Within r2SCAN+rVV10, Ag2Sn3PbAs6 (P1) is found to have a calculated band-gap energy of 0.00 eV. BaNb4O6 (P4/mmm) was studied in HSE06, where its calculated band-gap energy equals 0.00 eV. Within GW (G0W0@r2SCAN), ordered Cs0.5Rb1.5Cd2OS2 (P1) is found to have a calculated band-gap energy of 2.83 eV. Within PBE0-1/3, TiSn3S8 (P3m1) (-1% [1-100] uniaxial strain) is found to have a calculated band-gap energy of 2.65 eV. Within N12, BaLuLiS2Te (Cmcm) is found to have a calculated band-gap energy of 1.14 eV. La3Au2 (P4/mbm) was studied in PBEsol, where its calculated band-gap energy equals 0.00 eV. In the lab, Li2O (Fm-3m) at ambient pressure shows a band gap of 8.0 eV. anticotunnite Li2O (at 16 gigapascals) was studied in HSE06, where its calculated band-gap energy equals 9.11 eV. Sn3Pb5O8 (I4mm) was studied in DD-r2SCANH, where its calculated band-gap energy equals 1.83 eV. Within AM05, CdZnGe2As4 (I-4) (+1.6% uniaxial strain along [001], other dimensions held) is found to have a calculated band-gap energy of 0.00 eV. Within PBEsol, L12 TiCo3 (Pm-3m) (+2.4% strain along the [111] axis, no transverse cell relaxation) is found to have a calculated band-gap energy of 0.00 eV. GeCl2F3I (Cmce) was studied in HSE06+D3 (remark: doubtful: it relaxed to a cell whose proportions differ from the given one's by over 8%), where its calculated band-gap energy equals 3.35 eV. C6H2Cl2O4 (P21/c) (+2% biaxial strain in the (001) plane) was studied in HLE16, where its calculated band-gap energy equals 1.29 eV. In experiments on unstrained NbN (Fm-3m), the band gap is 0 eV (a metal, no gap). Within r2SCAN-L, δ′-NbN (under +3.38% shear between [0001] and [1-100]) is found to have a calculated band-gap energy of 0.00 eV. Pd3NiAu2 (P4/mmm) (cell parameters taken from Pd3NiCu2) was studied in LDA (VWN), where its calculated band-gap energy equals 0.00 eV. Within r2SCAN+D3(BJ), InSb4Te7 (P-3m1) ((0001) biaxial strain, ε = -1.6%) is found to have a calculated band-gap energy of 0.00 eV. HgMg4Se2Te3 (R3m) (+1.6% uniaxial strain along [11-20]) was studied in evGW0@r2SCAN, where its calculated band-gap energy equals 1.80 eV. When Si0.5Ge0.5 (alloy, amorphous) is measured, the optical gap is 1.43 eV (film, hydrogenated a-Si,Ge:H, about 50 at.% Ge, magnetron sputtered, Tauc plot). ordered Si0.5Ge0.5 (P-6m2) ((10-10) biaxial strain, ε = -0.75%) was studied in GLLB-SC, where its calculated band-gap energy equals 0.66 eV. Within HSE06, SrCoIn (Pnma) (cell parameters taken from SrIrIn) is found to have a calculated band-gap energy of 0.00 eV. Within r²SCAN, CuZnHgBSe4 (I-4) is found to have a calculated band-gap energy of 0.52 eV. Within PBEsol, ZrTa3Si2 (Fmm2) is found to have a calculated band-gap energy of 0.00 eV. Within r2SCAN0, BeFeSi (I4mm) is found to have a calculated band-gap energy of 2.55 eV. Within WC, TaTi2SiC4 (P3m1) is found to have a calculated band-gap energy of 0.00 eV. ReB2 (P6_3/mmc) was studied in HSE06, where its calculated band-gap energy equals 0.00 eV. ordered Cs0.5K0.5CuC2 (P4/mmm) ((001) in-plane biaxial strain of +1.5%, no out-of-plane cell relaxation) was studied in PBEsol, where its calculated band-gap energy equals 1.74 eV.